Simulation summary

Formula, Symmetry, System, Method, Remark, Result, experiment
Zn3In2Se6, R3, -, PBEsol, doubtful, static dielectric constant 11.5, -
orthorhombic Ta3Mn3Ir3Al2Tl, "Imm2, orthorhombic", -0.75% biaxial strain in the (001) plane, r²SCAN, -, "energy relative to the unstrained cell 2.039 meV/atom; mean in-plane stress, positive in tension -2.987 GPa", -
Cd3HgZn3Se7, R3m, -, r²SCAN, -, formation energy -0.70 eV per atom, -
MgZn3O4, Cmmm, -1.6% uniaxial strain along [100], PBEsol, without LO-TO splitting, highest zone-center phonon 525 cm⁻¹, -
cubic BeZn3S4 (beryllium zinc sulfide), "P-43m, cubic", +1.6% uniaxial strain along [001], LDA, -, static dielectric constant 8.5, -
hexagonal NbWSe2Te2, "P-6m2, hexagonal", -, rVV10, -, lowest optical phonon at the zone centre (negative if imaginary) 20.13 cm⁻¹, -
orthorhombic ordered ZrZnAl1.5In0.5, "Fmmm, orthorhombic", -, PET-OMat-S (machine-learned potential), -, formation energy -0.40 eV per atom, -
MgAgZn2, P4/mmm, -, PBEsol, -, volume 15.9 Å³ per atom, -
cubic Ce-Au-Cd compound CeAu2Cd, "Fm-3m, cubic", -, PET-OMat-S (machine-learned potential), -, formation energy -0.60 eV per atom, -
orthorhombic InB4N5, "Imm2, orthorhombic", at 3 GPa, SCAN+rVV10, -, volume 7.2 Å³ per atom, -
Sc4HfTaCo6, I4/mmm, -, SevenNet-0 (machine-learned potential), -, bulk modulus 130 GPa, -
rhombohedral TiSi4C5, "R3m, rhombohedral", -, PBEsol, -, elastic constant C13 79.81 GPa; elastic constant C33 472.1 GPa; elastic constant C44 31.47 GPa; Poisson's ratio (Hill average) 0.316, -
cubic Mg-Au-In compound MgAuIn, "F-43m, cubic", -, PBEsol, without LO-TO splitting, highest zone-center phonon 208 cm⁻¹, -
rhombohedral ordered In0.25Al0.75As0.25Sb0.75, "R3m, rhombohedral", -, HSE06, -, theoretical smallest direct gap 0.436 eV; hole mass (harmonic mean over directions) 0.173 m_e, -
cubic ordered Mg0.75Cd0.25S, "P-43m, cubic", -0.75% uniaxial strain along [001], HSE06, -, theoretical smallest direct gap 3.742 eV, -
hcp cadmium metal, -, -, HSE06, doubtful, density of states within about 0.2 eV of the Fermi level 0.176 states/eV per atom; mean Fermi velocity 15.76 10⁵ m/s, -
monoclinic ZrSnPtSe6 (zirconium tin platinum selenide), "Cm, monoclinic", -, optPBE-vdW, -, theoretical smallest direct gap 0.991 eV, -
orthorhombic ordered Al0.6Ga0.4P0.2As0.8, "Imm2, orthorhombic", -, HSE06, -, lowest optical phonon at the zone centre (negative if imaginary) 70.85 cm⁻¹, -
hexagonal Ca-Pt-Ga compound CaPtGa, "P63/mmc, hexagonal", -, PBEsol, -, volume 20.2 Å³ per atom, CaPtGa (Pnma): volume 20.14 Å³/atom (diffraction)
monoclinic ordered Sr0.5Ca0.5PbTe0.5Se0.5S, "Pm, monoclinic", -, HSE06, -, density 5.774 g/cm³; mean distance to the nearest neighbour 2.944 Å; lattice constant a 7.507 Å; lattice constant b 4.340 Å; lattice constant c 7.586 Å; β of the conventional cell 108.9 °, -
tetragonal NiCuAs (nickel copper arsenide), "P4/nmm, tetragonal", -, PBEsol, without LO-TO splitting, highest zone-center phonon 249 cm⁻¹, -
orthorhombic indium orthotantalate (InTaO4), "Cmmm, orthorhombic", +2% uniaxial strain along [100], PET-OMat-S (machine-learned potential), -, "energy relative to the unstrained cell 6.062 meV/atom; uniaxial stress, positive in tension 7.536 GPa", -
hexagonal V2NAs, "P63/mmc, hexagonal", -, MS-PBEl, -, volume 11.6 Å³ per atom, -
trigonal MgHg5Se4Te2, "P3m1, trigonal", "+2% biaxial strain in the (0001) plane, other dimensions held", PET-MAD-S 1.6 (machine-learned potential), -, "energy relative to the unstrained cell 7.216 meV/atom; mean in-plane stress, positive in tension 1.782 GPa", -
chalcopyrite copper indium selenide, "I-42d, tetragonal", -, r²SCAN, -, shear modulus (Hill average) 23.14 GPa; Young's modulus (Hill average) 61.66 GPa; elastic constant C11 78.86 GPa; elastic constant C12 51.70 GPa; elastic constant C13 52.47 GPa; elastic constant C33 80.80 GPa, "shear modulus 21.81 GPa (polycrystal, 295 K, from pulse-echo speeds of sound), Young's modulus 68.8 GPa (chalcopyrite, ultrasound)"
cubic Mg-Y-Pd compound MgYPd4, "F-43m, cubic", -, WC, -, density of states within about 0.2 eV of the Fermi level 0.418 states/eV per atom, -
rhombohedral AgB (silver boride), "R-3m, rhombohedral", -, LDA, -, volume 11.5 Å³ per atom, -
monoclinic selenium disulphide (SeS2), "C2, monoclinic", "+1.5% uniaxial strain along [010], other dimensions held", MACE-MPA-0+D3(BJ) (machine-learned potential), doubtful: it relaxed to a cell whose proportions differ from the given one's by over 8%, "energy relative to the unstrained cell 0.226 meV/atom; uniaxial stress, positive in tension 0.172 GPa", -
monoclinic ordered GeS0.2Se0.2Te0.6, "Cm, monoclinic", -, r²SCAN, -, theoretical smallest direct gap 0.877 eV, -
cubic FeWF6 (iron tungsten fluoride), "Fm-3m, cubic", -, WC, "doubtful: the run may have ended in a false, metastable or unconverged electronic or spin state", largest spin moment on one atom 3.568 μB, -
W3SiGe5, C2, +5.4% shear strain between [001] and [010], PBEsol, without LO-TO splitting, highest zone-center phonon 356 cm⁻¹, -
hexagonal Ba2Zn2SiPb, "P-6m2, hexagonal", -, LAK, -, density of states within about 0.2 eV of the Fermi level 0.260 states/eV per atom, -